First-principles data

Task: estimate the HSE06@PBE result for MgTe (space group P63mc) (+3% uniaxial strain along [11-20], other dimensions held).
Answer: calculated bandgap energy 3.05 eV
In the lab, unstrained MgTe (F-43m) shows a band gap of 3.6 eV.

Q: What does HSE06@PBE give for Zr$_2$Hf$_3$S$_3$Se$_7$ (space group P3m1, #156)?
A: The calculated bandgap energy is 1.07 eV.

Task: estimate the HSE06@PBE result for YLa$_3$O$_6$ (space group P3m1, #156) (-1% axial strain in the [1$\bar{1}$00] direction).
Answer: calculated bandgap energy 5.87 eV

Task: estimate the PBE+D3 result for SnCuCe (space group P6$_3$mc, #186).
Answer: calculated bandgap energy 0.00 eV

Q: What does DFT-PBEsol give for Sn$_3$HfO$_8$ (space group P$\bar{4}$m2, #115)?
A: The calculated bandgap energy is 1.35 eV.

Q: What does TPSS give for ZnSc$_2$O$_4$ (space group R3m, #160)?
A: The calculated bandgap energy is 2.99 eV.

Task: estimate the PBE0@PBE result for MgZn2O3 (space group Cmc21) (Cmc21 order with 44% unlike pairs).
Answer: calculated bandgap energy 3.92 eV
In experiments on MgZn2O3 (alloy, P63mc), the band gap is 3.99 eV (film, optical transmission).

Q: What does DFT-PBE give for TiHfPb$_2$O$_6$ (space group Fm$\bar{3}$m, #225) (+2.25% (001) biaxial strain, out-of-plane dimension fixed)?
A: The calculated bandgap energy is 2.33 eV.